Crystal, Space group, Method, Mean atomic volume [Å³ per atom], lab value
alpha-molybdenum digermanide, -, PBEsol, 15.5, volume = 15.65 Å³/atom (diffraction)
GaIn₂Sb₃, No. 156, PBEsol, 32.6, -
PtPdGe, No. 6, PET-OMat-S (machine-learned potential), 15.7, -
CuAgIn2Se4, I-4, PET-OMAD-S (machine-learned potential), 25.6, -
TiZrHf₂O₈, No. 21, r2SCAN+D3(BJ), 13.4, -
Si₆C₅Sn, No. 25, GFN1-xTB (tight binding), 12.9, -
SnPb₂S₂Te, No. 107, PET-OMat-S (machine-learned potential), 30.7, -
GaAlB₂N₄, No. 38, PBE, 8.5, -